How well do first-principles methods describe B6P (R-3m)?

Lattice constant a: calculated: revPBE+D3 5.938 Å; vdW-DF2 6.031 Å; PBE 5.993 Å; rVV10 6 Å; r2SCAN 5.978 Å; LDA 5.928 Å; HSE06 5.964 Å; r²SCANh 5.971 Å; optB88-vdW 5.995 Å; r²SCAN0 5.96 Å; PBEsol 5.971 Å; PBE0 5.965 Å; HSEsol 5.95 Å; BEEF-vdW 5.993 Å | experiment: 5.992 Å (rhombohedral, ceramic, hexagonal setting, powder X-ray diffraction); 5.984 Å (rhombohedral); 5.99 Å (rhombohedral)
Bulk modulus: calculated: the RPA on the bulk modulus (on r²SCAN's orbitals) 207 GPa; r²SCAN+rVV10 209 GPa; PBE 199 GPa; AFQMC on the volume (with the RPA's size correction) 209 GPa; r2SCAN 207 GPa | experiment: 192 GPa (rhombohedral, alpha-boron related, powder, 300 K, synchrotron X-ray diffraction in diamond anvil cell)
C33: calculated: r2SCAN 427 GPa | experiment: 360 GPa
Young's modulus: calculated: r2SCAN 460 GPa; r²SCAN+rVV10 460 GPa; PBE 433 GPa | experiment: 454 GPa (polycrystal, nanoindentation)
Shear modulus: calculated: r²SCAN+rVV10 203 GPa; PBE 190 GPa; r2SCAN 203 GPa | experiment: 205 GPa (polycrystal, derived from nanoindentation modulus and X-ray bulk modulus)
Formation energy: calculated: r2SCAN -0.326 eV/atom; HSE06 -0.326 eV/atom; LDA -0.305 eV/atom; r²SCAN+D3 -0.329 eV/atom; vdW-DF-cx -0.292 eV/atom; optB86b-vdW -0.298 eV/atom; the RPA on formation and cohesion (on r²SCAN's orbitals) -0.33 eV/atom; BLYP -0.308 eV/atom; MACE-MPA-0 (machine-learned potential) -0.191 eV/atom; PBEsol -0.29 eV/atom; BEEF-vdW -0.302 eV/atom; LAK -0.346 eV/atom; vdW-DF3-opt2 -0.296 eV/atom; B3LYP -0.336 eV/atom | experiment: -129.7 kJ/mol, or -0.19204 eV/atom (formation enthalpy, 298 K, from white phosphorus; uncertainty up to 25 kcal/mol; assumed Debye temperature used, vapour equilibrium)